Computed values

## CdHgS2 in R3m
SCAN+rVV10 results
volume: 25.2 Å3/atom

## Hg5Se4Te in R3m
r²SCAN+rVV10 results
volume: 30.1 Å3/atom

## HfZr2NbN4 in P3m1
N12 results
electronic density of states near the Fermi level (within about 0.2 eV): 0.363 states/eV per atom

## GeSiS4 in I-4
DFT-PBEsol results
total (electronic + ionic) dielectric constant: 8.6

## wakefieldite (yttrium orthovanadate), under uniaxial strain of +1.5% in the [001] direction
DFT-HSE06 results
theoretical bandgap energy: 4.39 eV
measured: YVO4 (I41/amd): optical gap 3.78 eV (at an unstated temperature, by optical absorption, on a single crystal)

## Sc4PAsBi2 in P2/m, strained +5.4% in shear between [010] and [001]
DFT-PBEsol results
remark: without LO-TO splitting
highest Γ-point phonon frequency: 309 cm-1

## Cd2MgZn3S2Se4 in P1
WC results
volume: 23.6 Å3/atom

## SnHgS2 in P-3m1
RPA@r²SCAN results
formation energy from the elements: -0.43 eV atom⁻¹

## AgBi3S6 in P-1, under uniaxial strain of +0.8% in the [010] direction
optPBE-vdW results
E_strain: 0.305 meV atom⁻¹
longitudinal stress in uniaxial tension (+) or compression (−): 0.484 GPa

## β-strontium cyanamide in R-3m, strained +5.4% in shear between [11-20] and [0001]
DFT-r2SCAN results
E_strain: 0.648 meV atom⁻¹
shearing stress (τ): 0.245 GPa

## Ti2AlCu in P4/mmm
DFT-PBEsol results
lowest ω_opt(Γ) (< 0 if imaginary): 167.8 cm-1

## infinite-layer CaCuO2, uniaxially strained by +1.5% along [110], zero transverse strain
rMS-RPBEl results
theoretical bandgap energy: 0.00 eV
measured: unstrained CaCuO2 (P4/mmm): band gap 1.5 eV

## KLuTe2 in R-3m
DFT-PBEsol results
bulk modulus B0: 31 GPa

## MgTiCu4In2 in P4/mmm
SCAN results
volume: 15.0 Å3/atom

## Ti3Ru in Immm, +1% biaxial strain parallel to (001)
PET-MAD-S 1.6 (machine-learned potential) results
E_strain: 2.705 meV atom⁻¹
mean in-plane stress σ∥ (positive = tensile): 2.716 GPa

## TiCuAl2 in P4/mmm
DFT-PBEsol results
volume: 14.3 Å3/atom

## Zr2CuP in Amm2
DFT-HSE06 results
electronic density of states near the Fermi level (within about 0.2 eV): 0.420 states/eV per atom
mean Fermi speed: 5.361 10⁵ m/s

## Cd5ZnSeS3Te2 in Cm, -3% biaxial strain parallel to (010)
PET-OMAD-S (machine-learned potential) results
E_strain: 10.85 meV atom⁻¹
mean in-plane stress σ∥ (positive = tensile): -2.016 GPa

## Ga2Al4N3As3 in Pmm2
DFT-PBEsol results
volume: 15.6 Å3/atom

## Rb3Ag2I5 in Immm
DFT-PBEsol results
ε∞ (isotropic average): 4.152
long-wavelength index of refraction (isotropic average): 2.038

## Ca3YAu4Li4 in Cm
r²SCAN+SOC results
electronic density of states near the Fermi level (within about 0.4 eV): 0.503 states/eV per atom
formation energy referenced to the Imm2 phases of CaAuLi and YAuLi: -4.117 meV atom⁻¹

## ZnTlAlSeTe3 in P1
r²SCAN+SOC results
hole effective mass (harmonic mean over directions): 0.192 m0

## AlB4N5 in I-4, at p = 4 GPa
DFT-HSE06 results
theoretical lowest direct bandgap: 6.171 eV

## mercury(II) hexafluorosilicate in R-3
DD-r²SCANH results
theoretical bandgap energy: 8.39 eV